LDA run on PbO (P63/mmc) (remark: without LO-TO splitting) finished: top zone-centre optical mode = 374 cm⁻¹
PBEsol run on cubic Sr2TiPbO6 (Fm-3m, No. 225) finished: Poisson's ratio from the Hill-averaged bulk and shear moduli = 0.295, longitudinal sound velocity vl (polycrystalline) = 6.173 km s⁻¹, polycrystalline shear wave velocity = 3.327 km s⁻¹, θD from elastic constants = 466.5 K
PET-OMAD-S (machine-learned potential) run on ScNbMoGa (Cmm2) finished: maximum zone-centre phonon frequency ω_max of the modelled cell = 257.4 cm⁻¹
TM run on R-Nb2O5, uniaxial strain ∥ [010]: -1% finished: V/N = 14.1 Å³ per atom [observed: unstrained Nb2O5 (C2/m): volume 14.64 Å³/atom (diffraction)]
PET-OMat-S (machine-learned potential) run on Hf2SnTiO8 (Cmm2) finished: V/N = 12.2 Å³ per atom
r2SCAN+SOC run on cubic Sc2ZnIn (Fm-3m, No. 225) finished: electronic density of states near the Fermi level (within about 0.2 eV) = 0.704 states/eV per atom, avg. Fermi velocity vF = 3.085 10⁵ m/s
HSE12s run on LaAg2Al3 (P6/mmm) finished: bulk modulus B = 84 GPa
vdW-DF2 run on MnCoZn4 (P4/mmm) finished: magnetization M = 0.40 μB/atom